amorphous Zn0.8Ta0.2O1.3 on Si was studied in r2SCAN with hybrid band edges (remark: a learned potential made the glass; this method failed its lab check), where its conduction band discontinuity (Zn0.8Ta0.2O1.3 relative to Si) equals 0.044 eV and its valence band discontinuity (hole barrier) equals 3.104 eV.
Within r2SCAN+rVV10, Fm-3m ScAs(100) on Pm-3m CuAu3(100) is found to have an interface separation energy of 1.99 J m-2, a minimum distance across the interface d_min of 2.75 angstrom and a V_CPD of -0.66 eV.
Within HSE, ZnSnSb2 (I-42d) is found to have a calculated Eg^SOC of 0.37 eV. In the lab, it shows a band gap of 0.4 eV.
Within r²SCAN, B_Si at the Al(001)/Si(001) interface (incorporated dose: 1.69x10^14 at/cm2) (remark: the contact is strongly strained; a lone dopant may differ; an idealized interface; this method failed its lab check) is found to have a substitutional impurity energy in the bulk of the silicon, referenced to the principal interfacial site of 0.54 eV, an energy change on moving the solute from the main interface site to a substitutional site in the 6th Si atomic layer of 0.46 eV, a relative energy (Si site in the 3rd Si atomic layer vs. main interface site) of 0.34 eV, an energy at the substitutional site in the second Si atomic layer relative to the main interface site of 0.21 eV, a relative energy E_rel on a lattice site in the 1st atomic plane of Si (main interface site taken as zero) of 0.00 eV and an interstitial energy in the aluminum interior with respect to the main interface site of 0.85 eV.